1. cesium silver magnesium telluride (CsAgMgTe2) (I-4m2, #119), +3% [100] uniaxial strain: PBEsol+D3(BJ)-ATM lowest optical phonon at the zone centre (negative if imaginary) 48.51 cm⁻¹, mean electronic relative permittivity 6.636, long-wavelength refractive index (mean over directions) 2.576
2. tantalum titanium carbide (Ta2TiC3) (I4/mmm, #139): DFT-PBEsol theoretical band gap 0.0 eV
3. intermetallic NbCuNi6 (Cmmm, #65): DFT-r2SCAN longest distance from Cu to its first shell of neighbours 2.552 Å
4. magnesium molybdenum fluoride (MgMoF6) (R-3, #148): DFT-r2SCAN (remark: doubtful: it relaxed to a cell whose proportions differ from the given one's by over 8%) energy of formation -3.1 eV/atom
5. BeCu4S4Te (R3m, #160): HSEsol volume 17 Å³/atom
6. monoclinic O3W (P2_1/c, #14): B3LYP volume 14 Å³/atom; vs expt.: volume 13.22 Å³/atom (diffraction)
7. L12 FePt3 (Pm-3m), +0.8% biaxial strain in the (001) plane: DFT-PBEsol (remark: not the ground state) density of states within about 0.2 eV of the Fermi level 1.171 states/eV per atom, mean Fermi velocity 3.064 10⁵ m/s, spin polarisation near the Fermi level -41.48 %, largest spin moment on one atom 3.278 μB, energy relative to the unstrained cell 1.822 meV/atom, mean in-plane stress, positive in tension 2.495 GPa; vs expt.: unstrained FePt3 (Cu3Au type, Pm-3m): ordered moment 3.3 μB (for Fe, 0 K, saturation moment)
8. RbCaH2F (P4/mmm): r2SCAN+D4 (remark: without LO-TO splitting) top optical phonon 1161 cm-1
9. BrF2K (C2/m, #12): DFT-PBEsol mean electronic relative permittivity 2.217, long-wavelength refractive index (mean over directions) 1.489
10. chalcopyrite-type Sb2SnZn, under biaxial strain of -0.75% in the (110) plane: r2SCAN+SOC energy relative to the unstrained cell 1.033 meV/atom, mean in-plane stress, positive in tension -0.720 GPa
11. SiO2 (P1): HISS theoretical band gap 8.6 eV; vs expt.: SiO2 (phase not stated): band gap 9.0 eV (indirect)
12. Sc2ZnTiO6 (R-3): DFT-r2SCAN lowest optical phonon at the zone centre (negative if imaginary) 123.6 cm⁻¹, mean electronic relative permittivity 4.921, long-wavelength refractive index (mean over directions) 2.218, birefringence (extraordinary less ordinary index) 0.035
13. YPt2Cu (P4/mmm), on the lattice of YPt2Pd: DFT-PBEsol phonon-limited resistivity at 300 K 10 μΩ cm
14. beryllium gallium aluminum selenide (BeGaAlSe4) (I-4, #82), under biaxial strain of +0.8% in the (001) plane: DFT (LDA) theoretical band gap 1.6 eV
15. ordered Sc0.75Al0.25N (Cmmm, #65): PET-OMAD-S (machine-learned potential) volume 10 Å³/atom
16. TiNi2 (Fd-3m), +1.6% uniaxial strain along [001], other dimensions held: DFT-PBEsol density of states within about 0.2 eV of the Fermi level 1.343 states/eV per atom, energy relative to the unstrained cell 2.946 meV/atom, uniaxial stress, positive in tension 4.746 GPa
17. wurtzite CdSe (P6_3mc, #186), under biaxial strain of +1% in the (10-10) plane: DFT-HSE06 theoretical smallest direct gap 1.454 eV, energy relative to the unstrained cell 1.300 meV/atom, mean in-plane stress, positive in tension 0.717 GPa; vs expt.: unstrained CdSe (hexagonal, P63mc): band gap 1.7 eV
18. Sc2Se2Te (R-3m, #166): rVV10 volume 27 Å³/atom
19. In6STe5 (Cm, #8): rVV10 volume 36 Å³/atom
20. intermetallic Pt3In (I4/mmm, #139): WC density of states within about 0.2 eV of the Fermi level 0.678 states/eV per atom
21. Sc2CdO4 (R3m): PBEsol0 theoretical smallest direct gap 4.367 eV
22. copper mercury gallium selenide (CuHg2GaSe4) (I-42m, #121): DFT-r2SCAN (remark: doubtful) lattice thermal conductivity along the c axis at 300 K 0.770 W/(m K)
23. Al2GeS (I-42d, #122), under biaxial strain of -1% in the (110) plane: DFT-PBEsol theoretical band gap 1.0 eV
24. rubidium sodium gallium iodide (Rb2NaGaI4) (P2/m, #10): r2SCAN+SOC volume 42 Å³/atom
25. Ga4P3As (P3m1), -0.5% biaxial strain in the (11-20) plane: r2SCAN+D4 mean electronic relative permittivity 9.544, long-wavelength refractive index (mean over directions) 3.089
26. ordered In0.2Al0.8As0.2Sb0.8 (R3m, #160), in the InGa4AsSb4 lattice: DFT-PBEsol lowest optical phonon at the zone centre (negative if imaginary) 29.23 cm⁻¹
27. Cd3ZnSe4 (P-43m): r2SCANh theoretical band gap 1.7 eV
28. CdMg2Se2Te (Cc, #9): DFT-PBEsol mean electronic relative permittivity 5.884, long-wavelength refractive index (mean over directions) 2.426
29. LiHfNO (P-6m2): DFT-HSE06 theoretical smallest direct gap 3.094 eV
30. VZn2Al (P4/mmm): DFT-HSE06 energy of formation -0.2 eV/atom
31. gamma-O2Te, +3% [010]/[001] shear strain: HISS theoretical band gap 4.8 eV; vs expt.: unstrained O2Te (P43212): band gap 3.69 eV (powder, 295 K, diffuse reflectance)
32. Li2AgAsS4 (I-42m), +4.5% biaxial strain in the (100) plane, other dimensions held: DFT-PBEsol energy relative to the unstrained cell 19.79 meV/atom, mean in-plane stress, positive in tension 3.154 GPa